Calculated properties

PET-OMat-S (machine-learned potential) gives hexagonal C2SiW (space group P63mc, No. 186) a shear modulus (Hill average) of 88.10 GPa, a Young's modulus (Hill average) of 232.6 GPa, an elastic constant C11 of 348.3 GPa, an elastic constant C12 of 198.8 GPa, an elastic constant C13 of 92.00 GPa and an elastic constant C33 of 480.7 GPa.
DFT-PBE predicts that tetragonal AuHf2 (space group I4/mmm, No. 139) has a formation energy of -0.45 eV/atom.
TPSS gives Ga-site Sn in cubic Ga3In5Ir4 (space group P-43m, No. 215) (1/6 substitution) (remark: doubtful: it includes the strain energy of another functional's geometry) a substitution energy of -0.10 eV.
DFT-HSE06 predicts that a (010) film of SrCaH4 (about 14 Å thick (on the ordered crystal's own axes), with F for the outermost H) has an ionization energy of 4.43 eV.
optB86b-vdW gives the (110) facet of tetragonal GeSiW (space group I4mm, No. 107) (film 13.9 angstroms in thickness) a work function of 4.56 eV.
LDA+SOC predicts that orthorhombic Si6V2Zr (space group C222, No. 21) has a density of states within about 0.4 eV of the Fermi level of 0.359 states/eV per atom.
PBE+SOC gives the (110) facet of CsCl-type RuTi (film 6.5 angstroms in thickness) a density of states within about 0.2 eV of the Fermi level of 0.761 states/eV per atom.
PW91 predicts that In-site Sn in CHf2In MAX phase (25% Sn-doped, at a (0001) biaxial strain of +1.5% (ordered structure's axes)) has a density of states within about 0.4 eV of the Fermi level of 0.283 states/eV per atom.
DFT-PBEsol gives Si2CSn (space group I-42d) a shear modulus (Hill average) of 68.81 GPa, a Young's modulus (Hill average) of 172.0 GPa, an elastic constant C11 of 194.7 GPa, an elastic constant C12 of 64.01 GPa, an elastic constant C13 of 89.54 GPa and an elastic constant C33 of 155.4 GPa.
PBE+D3(BJ) gives cubic CdMg3O4 (space group Pm-3m, No. 221) (remark: doubtful: it includes the strain energy of another functional's geometry) a formation energy of -2.25 eV/atom.
LAK predicts that Cr-site Zn in hexagonal Co3CrNb2 (space group P63/mmc, No. 194) (Zn doping level: 25%) has a density of states within about 0.4 eV of the Fermi level of 1.043 states/eV per atom.
In experiments on O2Si (quartz, P3121), the mean surface energy is 0.78 J/m² (powder). RPBE+D3 gives the (0001) facet of quartz (O2Si) (space group P3221, No. 154) (film 9.1 angstroms in thickness) (remark: doubtful: it includes the strain energy of another functional's geometry) a surface energy of 2.24 J/m2.
DFT-PBEsol gives the (110) surface of Heusler Ni2MnSn (space group Fm-3m) (8.4 Å film) a work function of 4.52 eV.
In the lab, Mo2N (phase not stated) shows a formation enthalpy of -19.5 kcal/mol (298 K). PET-OMat-S (machine-learned potential) predicts that Mo2N (space group P63/mmc) has a formation energy of -0.34 eV/atom.
PBE+D3 predicts that the (10-11) surface of AgAl (space group R-3m) (7.7 Å film) (remark: doubtful: it includes the strain energy of another functional's geometry) has a surface energy of 1.26 J/m2.
DFT-PBEsol gives HfWN2 (space group P-6m2) a lattice constant a of 2.941 Å and a lattice constant c of 5.669 Å.
DFT-PBEsol gives a neutral Zn monovacancy in rhombohedral Mg4O5Zn (space group R-3m, No. 166) (40-atom host supercell) (remark: doubtful) a net spin moment of the cell of 1.998 μB.
DFT-PBEsol predicts that a (11-20)-oriented slab of PbTh (approximately 9 Å thick, with In on the outermost Pb sites) has a mean distance to the nearest neighbour of 3.279 Å, a height between the outermost atoms of 6.632 Å and a distance from a replaced site to the nearest atom of the rest of the film of 3.316 Å.
rSCAN predicts that trigonal Ge2P2Te (space group P-3m1, No. 164) (remark: doubtful: it includes the strain energy of another functional's geometry) has a formation energy of 0.14 eV/atom.
DFT-PBEsol predicts that Sn-site In in rhombohedral Ge4Si3Sn (space group R3m, No. 160) (1/4 substitution) has a substitution energy of 0.17 eV.
MACE-MPA-0 (machine-learned potential) gives rhombohedral Cu3InO2 (space group R-3m, No. 166) a volume of 16.0 Å³/atom.
DFT-r2SCAN gives the (11-20) facet of trigonal HfN3VZr (space group P3m1, No. 156) (film 4.7 angstroms in thickness) (remark: doubtful) a work function of 3.41 eV.
Experiment gives MoNi4 (I4/m) a volume of 11.66 Å³/atom (diffraction). DFT-PBE predicts that tetragonal MoNi4 (space group I4/m, No. 87) has a volume of 11.7 Å³/atom.
DFT-PBEsol predicts that the (11-20) facet of rhombohedral O3Sc2 (space group R-3, No. 148) (film 8.1 angstroms in thickness) has a surface energy of 1.41 J/m2.
DFT-PBEsol gives A15 GeNb3 (space group Pm-3n, No. 223) (remark: doubtful) a density of states within about 0.4 eV of the Fermi level of 1.041 states/eV per atom.
DFT-PBEsol predicts that neutral antisite Si on the Sn sublattice in trigonal C6Si5Sn (space group P3m1, No. 156) (48-atom host supercell) has a mean outward shift of the defect site's first shell of neighbours of -0.190 Å and a largest shift of a host atom of 0.237 Å.
DFT-PBEsol gives Al-site Cd in hexagonal AlLaNi4 (space group P-6m2, No. 187) (1/6 substitution) a substitution energy of 1.46 eV.
DFT-PBE gives the (11-20) surface of KSrCO3F (space group P-6m2) (7.8 Å film) (remark: doubtful: it includes the strain energy of another functional's geometry) a surface energy of 0.43 J/m2.
SCAN predicts that a neutral Sb monovacancy in monoclinic Al3AsPSb (space group Cm, No. 8) (36-atom host supercell) has a calculated widest gap near the Fermi level of 0.230 eV and a calculated gap between filled and empty levels of 0.230 eV.
DFT-r2SCAN predicts that neutral O in an interstitial position in cubic Ru3Ta (space group Pm-3m, No. 221) (in the tantalum-rich limit, using a cell of 32 atoms) (remark: doubtful: it includes the strain energy of another functional's geometry) has a formation energy of -1.36 eV.
PBE+D3 predicts that a sheet of Bi2SSe2 (space group R-3m) (2 layers) has an ionization energy of 5.86 eV.
PBE+D3 gives monoclinic In8SSe6Te (space group Cm, No. 8) (remark: doubtful: it includes the strain energy of another functional's geometry) a formation energy of -0.54 eV/atom.